Simulation summary

When SnMoS2Te2 (P-6m2) is calculated with BEEF-vdW (remark: without LO-TO splitting), the top optical phonon is 334 cm⁻¹.
When Pt2Pb3 (P-3m1) is calculated with DFT (LDA) (remark: without LO-TO splitting), the top optical phonon is 123 cm⁻¹.
We ran EAM (force field) on Ti2PtAl3 (Cmmm) (remark: doubtful: it relaxed to a cell whose proportions differ from the given one's by over 8%; without LO-TO splitting) and found that its top optical phonon is 297 cm⁻¹.
We ran hybrid DFT (HSE06) on Zr3GeAs (Cmcm) (remark: without LO-TO splitting) and found that its top optical phonon is 341 cm⁻¹.
We ran DFT-PBEsol on Al4W5 (P-3m1) (remark: without LO-TO splitting) and found that its top optical phonon is 346 cm⁻¹.
We ran EAM (force field) on PtCo3Al (Imm2) (remark: doubtful: it relaxed to a cell whose proportions differ from the given one's by over 8%; without LO-TO splitting) and found that its top optical phonon is 300 cm⁻¹.
When C6H6N2O2 (Pna21) is calculated with PET-OMat-S+D3(BJ) (machine-learned potential) (remark: without LO-TO splitting), the top optical phonon is 3352 cm⁻¹.
When Co2Al2Si (P-3m1) is calculated with MACE-MPA-0 (machine-learned potential) (remark: without LO-TO splitting), the top optical phonon is 344 cm⁻¹.
We ran DFT-PBEsol on Mg3BN3 (P4/mmm) (under biaxial strain of +0.75% in the (100) plane) (remark: without LO-TO splitting) and found that its top optical phonon is 1730 cm⁻¹.
When Cr2GaN (R3m) is calculated with MACE-MPA-0 (machine-learned potential) (remark: without LO-TO splitting), the top optical phonon is 453 cm⁻¹.
We ran DFT-PBEsol on V2RhPt (P4/mmm) (remark: without LO-TO splitting) and found that its top optical phonon is 309 cm⁻¹.
When TiInCl6 (R-3) is calculated with DFT-PBEsol (remark: without LO-TO splitting), the top optical phonon is 279 cm⁻¹.
We ran EAM (force field) on Fe3CoPt2Ni2 (Pmmm) (remark: without LO-TO splitting) and found that its top optical phonon is 278 cm⁻¹.
We ran DFT-PBEsol on Rh4Au2Ni5 (P-1) (remark: without LO-TO splitting) and found that its top optical phonon is 249 cm⁻¹.
When Be3PbS4 (P-43m) is calculated with DFT-PBEsol (remark: without LO-TO splitting), the top optical phonon is 488 cm⁻¹.
We ran DFT-PBEsol on SbAl4BAs6 (P3m1) (remark: without LO-TO splitting) and found that its top optical phonon is 567 cm⁻¹.
We ran PET-OMAD-S (machine-learned potential) on SnHgSe2 (P4/mmm) (remark: without LO-TO splitting) and found that its top optical phonon is 142 cm⁻¹.
We ran DFT-PBEsol on SrCaV2O7 (C2) (remark: without LO-TO splitting) and found that its top optical phonon is 908 cm⁻¹.
We ran PET-OMat-S (machine-learned potential) on Ni3AgIn5 (I-4m2) (remark: without LO-TO splitting) and found that its top optical phonon is 196 cm⁻¹.
When Sc4CdCu2Zn (R-3m) is calculated with DFT-PBEsol (remark: without LO-TO splitting), the top optical phonon is 221 cm⁻¹.
We ran DFT-PBEsol on LuF3 (Pm-3m) (uniaxially strained by +2.4% along [001], zero transverse strain) (remark: without LO-TO splitting) and found that its top optical phonon is 430 cm⁻¹. As measured, unstrained LuF3 (Pnma) has a highest zone-centre phonon of 528 cm⁻¹ (295 K, polarized Raman).
When Cu5PtNi2 (I4/mmm) is calculated with DFT-PBEsol (remark: without LO-TO splitting), the top optical phonon is 273 cm⁻¹.
When Zr3Ta3In2 (I4mm) is calculated with DFT-PBEsol (remark: without LO-TO splitting), the top optical phonon is 203 cm⁻¹.
When YTiCu6 (Pmm2) is calculated with DFT-PBEsol (remark: without LO-TO splitting), the top optical phonon is 276 cm⁻¹.